First-principles data

[sX-LDA] Li₂TeS₃ (P2₁/c) (remark: doubtful: the result may owe much to the strain of another method's geometry): theoretical band gap = 1.00 eV [experimental value: optical gap 1.95 eV (at an unstated temperature, from the optical absorption spectrum)]
[PET-OMAD-S (machine-learned potential)] AuAg₃Se₂ (R32): bulk modulus = 66 GPa
[r²SCAN+rVV10] SnPb₃S₄ (Amm2), neutral S on the Pb site (S_Pb) (site 1 of 2), 24-atom supercell, referenced to the pure elements: formation energy = 2.75 eV
[PBEsol] LiNaTe(100) surface (P4/nmm), 13.4 Å thick layer: electron affinity = 2.59 eV
[PET-OMat-S (machine-learned potential)] TaHfB₄ (P6/mmm), neutral Ta on the Hf site (Ta_Hf), 54-atom supercell, referenced to the pure elements: formation energy = 1.10 eV
[HSE03] Ni₂Co₅Mn₃ (P4/mmm), Ir substitutional on Co (Ir_Co) (site 3 of 3), doped with 20% iridium (remark: not the ground state; doubtful): net spin moment of the cell = 19.92 μB, largest spin moment on one atom = 3.841 μB
[HSE06] In3Cu2Co2Sb3 (P3m1): density of states within about 0.2 eV of the Fermi level = 0.326 states/eV per atom
[HSEsol] ScAgTe2O8 (Cmmm), (010) surface, 7.1 Å film: theoretical smallest direct gap = 1.039 eV
[r2SCAN] NiMo₉Si₆ (C2), neutral Si vacancy defect (v_Si) (next to 9 Mo and 1 Ni), 32-atom supercell, referenced to the pure elements: formation energy = 3.12 eV
[r²SCAN+D3(BJ)] Mo₂Nb₂S₃Se₅ (Cm), 2D sheet, 2L (remark: doubtful): electron affinity = 5.77 eV
[r²SCAN+SOC] Pd5In2Ge (Pbam), (100) surface, 8.4 Å film: density of states within about 0.2 eV of the Fermi level = 0.370 states/eV per atom
[HISS] AuKS₃(001) surface (C2/c), 10.3 Å thick layer: theoretical smallest direct gap = 3.598 eV